First-principles data

## RuCuAl2 (P4/mmm), (110) surface, 8.6 Å film
DFT-r2SCAN results
remark: doubtful
density of states within about 0.2 eV of the Fermi level: 0.357 states/eV per atom

## W2MoSi6 (C2/m)
CHGNet 0.3.0 (machine-learned potential) results
volume: 13.6 Å³ per atom

## ordered MgS0.5Se0.5 (#156)
SevenNet-l3i5 (machine-learned potential) results
volume: 25.0 Å³ per atom

## LiMoC2 (#166), (11-20) face, 9.2 Å film
DFT-r2SCAN results
work function: 4.61 eV

## GeSb2Se2Te2, 2D form
DFT (LDA) results
remark: doubtful
electron affinity: 5.28 eV

## HfTi2SnO8 (#44)
MACE-MPA-0+D3(BJ) (machine-learned potential) results
bulk modulus: 206 GPa

## ordered Mg0.5Zn0.5O (#166), (10-10) face, 5.2 Å film
DFT-r2SCAN results
surface energy: 1.93 J/m²

## diamond cubic Si (Fd-3m), (111) surface, 15.7 Å film, hydrogen-capped
DFT (LDA) results
electron affinity: 4.05 eV

## SnGeO4 (I41md)
DFT-PBEsol results
remark: doubtful: it includes the strain energy of another functional's geometry
formation energy: -1.73 eV per atom

## 1T-PtSe2 (P-3m1)
PBE+D3(BJ) results
formation energy: -0.38 eV per atom

## ordered LuAl0.5Ga0.5B4 (#38), neutral Ga_Lu, 24-atom cell
DFT-r2SCAN results
mean outward shift of the defect site's first shell of neighbours: 0.005 Å
largest shift of a host atom: 0.156 Å

## ordered Mo0.5W0.5S2 (#187), neutral W_Mo, under +1.6% of biaxial strain in the (0001) plane, 24-atom cell, from the pure elements
rev-vdW-DF2 results
formation energy: 0.19 eV

## NiS2 (#62), (0 0 1) face, 8.3 Å film
WC results
remark: doubtful: it includes the strain energy of another functional's geometry
surface energy: 0.65 J/m²

## wurtzite ZnTe, (11-20) face, 10.9 Å film
DFT-PBE results
computed band gap: 1.85 eV
lab value: ZnTe (P63mc): optical gap 3.13 eV (nanostructure, 1.5 nm, (11-20) face, UV-Vis absorption)

## WMn2B4 (#71), (0 1 0) face, 7.7 Å film
DFT-PBE results
net magnetic moment: 0.57 μB per atom

## Si2CGe (#156), neutral v_Ge, 36-atom cell
DFT-PBEsol results
density of states within about 0.4 eV of the Fermi level: 0.181 states/eV per atom

## AgAl3 (#13), (1 1 0) face, 14.3 Å film
DFT (LDA) results
remark: doubtful: it includes the strain energy of another functional's geometry
surface energy: 1.13 J/m²

## ordered Ba0.75Sr0.25Pb (#8)
PET-OMat-S (machine-learned potential) results
volume: 41.7 Å³ per atom

## Pd2GeSi (Pmn21)
PET-OMAD-S (machine-learned potential) results
lowest optical phonon at the zone centre (negative if imaginary): 94.58 cm⁻¹

## MgZn2Te3 (#156), neutral v_Zn (site 4 of 4), 36-atom cell
DFT-r2SCAN results
mean outward shift of the defect site's first shell of neighbours: -0.062 Å
largest shift of a host atom: 0.099 Å

## Mg2SiSe6S (#146), 2D form, 3 layers
PBE+D3(BJ) results
computed band gap: 0.00 eV

## WSTe (#164)
PW91 results
computed band gap: 0.29 eV

## MnBi2Se2Te2 (#166), neutral v_Se, 28-atom cell, from the pure elements
DFT (LDA) results
remark: doubtful: it includes the strain energy of another functional's geometry
formation energy: 2.47 eV

## Zr5HfCN5 (#156)
DFT-PBEsol results
lattice constant a: 3.229 Å
lattice constant c: 15.78 Å